DFT results

Q: What does GW (G0W0@PBE) give for GeS [R3m, No. 160] (remark: doubtful: the step to a band edge, which was taken from another method's bands, may not hold here)?
A: The theoretical smallest direct gap is 0.227 eV.
Experimentally, GeS (Pnma) has a smallest direct gap of 1.6 eV (single crystal, room-temperature absorption).

Q: What does GW (G0W0@PBE) give for cubic TaNaO<sub>3</sub> [Pm-3m, No. 221] ((001) biaxial strain, ε = +3%)?
A: The theoretical smallest direct gap is 4.162 eV.
Experiment gives unstrained TaNaO3 (perovskite, Pnma) a band gap of 4.0 eV (powder, solid-state synthesis at 850 °C).

Q: What does HSE06@PBE give for CsH<sub>2</sub>AsO<sub>4</sub> [P2<sub>1</sub>/m, No. 11] (+1% [100] uniaxial strain)?
A: The theoretical smallest direct gap is 5.770 eV.

Q: What does DFT (LDA) give for KAlO2 [Fd-3m]?
A: The theoretical smallest direct gap is 2.703 eV.

Q: What does HSEsol give for Cu<sub>2</sub>FI [Pmc2<sub>1</sub>, No. 26]?
A: The theoretical smallest direct gap is 2.435 eV.

Q: What does DFT-PBEsol give for SnHfO<sub>4</sub> [Pmmn, No. 59] (pressure: 8 GPa)?
A: The theoretical smallest direct gap is 2.212 eV.

Q: What does HSE06@PBE give for Si<sub>2</sub>GeO<sub>6</sub> [C222, No. 21] ((010) biaxial strain, ε = -1%)?
A: The theoretical smallest direct gap is 6.735 eV.

Task: estimate the hybrid DFT (HSE06) result for Si<sub>2</sub>C<sub>3</sub> [I-4m2, No. 119] (+1.2% [001] uniaxial strain).
Answer: theoretical smallest direct gap 2.614 eV